Formula & Space group & Case & Theory & Remark & Result & measured \\
\hline
CdZn$_3$Hg$_2$S$_5$Se & Cm, No. 8 & +2.4% isotropic strain within the (001) plane & r²SCANh+SOC & - & cell volume per atom 23.4 Å3/atom & - \\
Mg$_2$CdPd$_3$Zn$_2$ & Immm, No. 71 & - & r2SCAN & - & DOS within ~0.2 eV of E$_F$ 0.268 states/eV per atom & - \\
Ti$_4$PAsBiSb & P2/m, No. 10 & - & HISS+SOC & - & DOS within ~0.2 eV of E$_F$ 0.368 states/eV per atom & - \\
ordered Mg$_{0.5}$Zn$_{0.5}$Te & R3m, No. 160 & +0.75% isotropic strain within the (0001) plane & PBEsol on HSE06 bands+SOC & - & directionally averaged electron mobility at room temperature 648.4 cm²/(V s); average electron mobility μ$_e$ parallel to the strain plane at room temperature 708.0 cm²/(V s); out-of-plane component of the electron mobility μ$_n$ under in-plane strain (300 K) 529.2 cm²/(V s); 300 K hole mobility μ$_p$, avg. over crystal directions 58.52 cm²/(V s); hole mobility at room temperature averaged over directions in the strained plane 51.75 cm²/(V s); μ$_p$ normal to the strained plane at room temperature 72.06 cm²/(V s) & - \\
ZrTi$_2$VN$_4$ & R3m, No. 160 & - & PET-OMAD-S (machine-learned potential) & - & K$_0$ 269 GPa & - \\
Ga$_3$Pt$_2$ & P$\bar{3}$m1, No. 164 & - & PBEsol & - & lowest Γ-point phonon frequency excluding acoustic modes (imaginary reported as negative) 85.39 1/cm & - \\
TiRuTe & F$\bar{4}$3m, No. 216 & - & GW (G0W0 from r²SCAN) & - & theoretical energy gap 1.24 eV & - \\
rhombohedral InSe & - & -3% axial strain in the [1$\bar{1}$00] direction & evGW@r²SCAN & - & theoretical energy gap 1.75 eV & unstrained InSe (γ, R3m): band gap = 1.25 eV (single crystal, 298 K, PL peak energy, exfoliated multilayer flake about 20 nm thick, photoluminescence) \\
AlIn$_3$PAsSb$_2$ & Cm, No. 8 & - & r2SCAN & - & DOS within ~0.4 eV of E$_F$ 0.048 states/eV per atom; Γ-point frequency of the computational cell's topmost phonon branch 329.9 1/cm; energy relative to the composition-weighted average of In$_4$PAsSb$_2$ and Al$_4$PAsSb$_2$ in their Cm forms 27.28 meV atom⁻¹ & - \\
La$_6$Tl$_3$In & Pmm2, No. 25 & - & HSE06 & - & formation energy from the elements -0.48 eV per atom & - \\
NiInAs & P4/nmm, No. 129 & - & r2SCAN & - & density ρ 7.870 g/cm3; mean nearest-neighbour distance 2.588 Å; lattice parameter along the a axis 4.243 Å; lattice parameter c 5.824 Å; mean In-site bond distance (CN = 10) 2.890 Å & - \\
SnSSe & P6$_3$mc, No. 186 & - & r²SCAN+D3(BJ) & - & cell volume per atom 24.6 Å3/atom & - \\
L12 Fe$_3$Al & - & - & r²SCAN+rVV10 & - & total magnetic moment per atom 1.79 Bohr magnetons per atom & Fe3Al (Fm-3m): saturation moment per atom = 1.3 μB \\
Ta$_4$Si$_2$CN & P$\bar{3}$m1, No. 164 & - & r2SCAN & - & bulk resistivity at room temperature 35.1 μΩ-cm & - \\
Ba$_2$Cu$_2$In & Immm, No. 71 & - & HSE06 & doubtful: this method may have relaxed the cell to another structure than the given one & DOS within ~0.2 eV of E$_F$ 0.588 states/eV per atom & - \\
Cd$_3$SSe$_2$ & Cc, No. 9 & - & r2SCAN & - & mean bond length at the Cd site for 4-fold coordination 2.619 Å & - \\
Cu3O & P-31m & at 3 GPa & PBEsol & - & DOS within ~0.2 eV of E$_F$ 0.234 states/eV per atom & - \\
palmierite-type Ba$_3$P$_2$O$_8$ & - & - & r2SCAN & - & cell volume per atom 14.7 Å3/atom & volume = 14.54 Å³/atom (diffraction) \\
Lu2Mn3NiGe4 & C222 & - & PBEsol & - & lowest Γ-point phonon frequency excluding acoustic modes (imaginary reported as negative) 68.22 1/cm & - \\
ScPd5Sb & P4/mmm & - & SevenNet-l3i5 (machine-learned potential) & - & lowest Γ-point phonon frequency excluding acoustic modes (imaginary reported as negative) 85.73 1/cm & - \\
CrC$_2$ & P6/mmm, No. 191 & keeping the CrB$_2$ lattice & PBEsol & - & lowest Γ-point phonon frequency excluding acoustic modes (imaginary reported as negative) -473.3 1/cm & - \\
Mo2CuAl5 & P4/mmm & - & PBEsol & doubtful & bulk resistivity at room temperature 29.9 μΩ-cm & - \\
La$_3$SeS$_2$ & P$\bar{3}$m1, No. 164 & - & PET-OMAD-S (machine-learned potential) & - & K$_0$ 80 GPa & - \\
TaTi$_3$C$_4$ & Pm$\bar{3}$m, No. 221 & - & r²SCAN+SOC & - & cell volume per atom 10.4 Å3/atom & - \\
CaO$_2$ & Pna2$_1$, No. 33 & -1% isotropic strain within the (001) plane & r²SCAN+D3(BJ)-ATM & - & strain energy E$_s$ 1.273 meV atom⁻¹; average in-plane normal stress (+ tensile, − compressive) -1.667 GPa & - \\
Zr$_2$CO & R$\bar{3}$m, No. 166 & - & LDA & - & DOS within ~0.2 eV of E$_F$ 0.293 states/eV per atom; average Fermi velocity 6.869 10⁵ m/s & - \\
Li$_2$CdGeSe$_2$Te$_2$ & Fmm2, No. 42 & - & HSE06 & doubtful: two programs disagree under PBEsol & lattice parameter c 12.10 Å & - \\
CaSnTe2 & P4/mmm & -4.5% biaxial strain in the (001) plane, other dimensions held & r2SCAN & - & strain energy E$_s$ 57.15 meV atom⁻¹; average in-plane normal stress (+ tensile, − compressive) -7.057 GPa & - \\
SrLaAg$_2$Sb$_2$ & P$\bar{3}$m1, No. 164 & - & vdW-DF-cx & - & formation energy from the elements -0.76 eV per atom & - \\
Pb$_2$CuS$_3$ & Immm, No. 71 & - & PBEsol & - & DOS within ~0.2 eV of E$_F$ 0.182 states/eV per atom; Hill shear modulus 27.49 GPa; E$_{Hill}$ 71.71 GPa; isotropic Poisson ratio (VRH) 0.304; speed of sound (longitudinal, polycrystalline) 3.696 km/s; transverse elastic wave velocity in the polycrystal 1.960 km/s & - \\
LaPd$_4$Zn & F$\bar{4}$3m, No. 216 & - & r2SCAN & - & density ρ 9.605 g/cm3; mean nearest-neighbour distance 2.822 Å; lattice parameter along the a axis 7.581 Å; mean Pd-site bond distance (CN = 6) 2.680 Å & - \\
NbRu$_2$In & Fm$\bar{3}$m, No. 225 & - & PBEsol & - & cell volume per atom 15.7 Å3/atom & - \\